Computed values

InGaNAs (#156), ε_[0001] = +3%, uniaxial; r²SCAN+rVV10; density of states N(E) averaged over approximately EF ± 0.2 eV: 0.110 states/eV per atom
rock-salt ScS, under biaxial strain of +1% in the (001) plane; r2SCAN; mean atomic volume: 18 Å³ per atom [measured: unstrained ScS (Fm-3m): volume = 17.23 Å³/atom (diffraction)]
IrWO5 (#38); PBE; density of states N(E) averaged over approximately EF ± 0.2 eV: 0.243 states/eV per atom
InGa3S4 (#156); rev-vdW-DF2; directionally averaged hole effective mass (harmonic mean): 0.315 m_e
Li2PbO3 (#36); PBEsol; me*: 0.45 m_e
InGa3P4 (Amm2); PBE+D3; theoretical bandgap: 0.9 eV
TaVMoC2 (R3m); PBE; density of states N(E) averaged over approximately EF ± 0.2 eV: 0.657 states/eV per atom
Ba2TiNbO6 (#225); MACE-MPA-0 (machine-learned potential); longitudinal wave velocity of the polycrystalline aggregate: 6.656 km/s; isotropic aggregate VS: 3.767 km/s; θD from elastic constants: 520.1 K
SnSeTe (P3m1), +2% biaxial strain in the (0001) plane; PBE; density of states N(E) averaged over approximately EF ± 0.2 eV: 0.523 states/eV per atom; ⟨vF⟩: 7.548 10⁵ m/s
NaAgO (#216), under biaxial strain of +2% in the (001) plane; PET-MAD-S 1.6 (machine-learned potential); min. optical phonon freq. at Γ (imag. as negative): 101.7 cm^-1
Ni2Ge (P63/mmc), at 5 GPa; r2SCAN; mean atomic volume: 11 Å³ per atom
ScGa2AlO6 (#8), under biaxial strain of +1.5% in the (001) plane; LDA; ΔE vs. the undeformed cell: 4.779 meV/atom; average in-plane stress (σxx + σyy)/2 (tensile > 0): 4.897 GPa
Ag3Cu3Bi2 (#25), +3% biaxial strain parallel to (001), zero out-of-plane strain; vdW-DF-cx; theoretical bandgap: 0.0 eV
ZrSi2O6 (#5), ε_[100] = -1%, uniaxial; PET-OMAD-S (machine-learned potential); mean atomic volume: 16 Å³ per atom
MoReS2Se2, two-dimensional crystal, isotropic in-plane strain of +1%; PBE; average nearest-neighbor distance ⟨dNN⟩: 2.440 Å; distance between the outermost atomic planes: 3.380 Å; min. Re–1NN distance: 2.374 Å; longest Re–X distance (X = first-shell neighbor): 2.551 Å
ZrSnSe4 (P-3m1); PBE+D3(BJ) (remark: doubtful: the gap is so narrow that the bands may be inverted); directionally averaged hole effective mass (harmonic mean): 0.448 m_e
C15 ScAl2 (Fd-3m); LDA; bulk modulus B0: 98 GPa
GeSn3S7Te (#160); SevenNet-0 (machine-learned potential); arithmetic mean of the Voigt and Reuss shear moduli: 16.36 GPa; isotropic Young's modulus in the Voigt–Reuss–Hill (VRH) scheme: 42.37 GPa; elastic stiffness constant C11: 54.43 GPa; elastic stiffness constant C12: 20.87 GPa; elastic stiffness constant C13: 22.40 GPa; elastic stiffness constant C33: 72.33 GPa
rock-salt BaS, ε_[110] = +2%, uniaxial; B3LYP; theoretical bandgap: 3.6 eV [measured: unstrained BaS (Fm-3m): band gap = 3.81 eV (an indirect gap, at an unstated temperature)]
Al4Se3S (#160); PET-OMat-S+D3(BJ) (machine-learned potential); formation enthalpy: -0.7 eV atom⁻¹
GaPO4 (#82); PET-MAD-S 1.6 (machine-learned potential); elastic stiffness constant C44: 24.23 GPa; Poisson's ratio (Hill): 0.192; longitudinal wave velocity of the polycrystalline aggregate: 4.161 km/s; isotropic aggregate VS: 2.570 km/s; θD from elastic constants: 343.6 K
HfNb2TiO8 (#35), +3% uniaxial deformation along [001], cell otherwise fixed; PBE (remark: doubtful); density of states N(E) averaged over approximately EF ± 0.4 eV: 0.584 states/eV per atom
SnO2 (P42/mnm), on the lattice of TiO2; r2SCAN; theoretical bandgap: 3.8 eV [measured: unstrained SnO2 (P42/mnm): band gap = 3.6 eV (300 K, optical)]
CuGaCd (#47), under biaxial strain of -2.25% in the (001) plane; PBEsol; theoretical bandgap: 0.0 eV
AlInSb2 (#216); PBE (remark: doubtful: it includes the strain energy of another functional's geometry); ΔE relative to the P-4m2 configuration: 6.836 meV/atom
ZrTiC2 (#10); PBEsol; mean atomic volume: 12 Å³ per atom
Ga4SbP3As2 (#8); PET-OMAD-S (machine-learned potential); formation enthalpy: -0.2 eV atom⁻¹
1T-PtSe2 (#164); optB88-vdW (remark: without LO-TO splitting); ω_max(Γ): 213 cm^-1
IrCo2Pt (C2/m); PET-OMat-S (machine-learned potential); mean atomic volume: 13 Å³ per atom
WReS3Te (#156); PBE+D3(BJ); mean atomic volume: 19 Å³ per atom
Mo2Se3Te (#156), under biaxial strain of +0.8% in the (0001) plane; GW (G0W0 from PBE); theoretical smallest valence-to-conduction band gap at the same k-point: 1.360 eV [measured: Mo2Se3Te (alloy, P63/mmc): optical gap = 1.42 eV (1 layer, photoluminescence peak)]
TiSi2 (#225); LDA; density of states N(E) averaged over approximately EF ± 0.2 eV: 1.106 states/eV per atom; ⟨vF⟩: 3.335 10⁵ m/s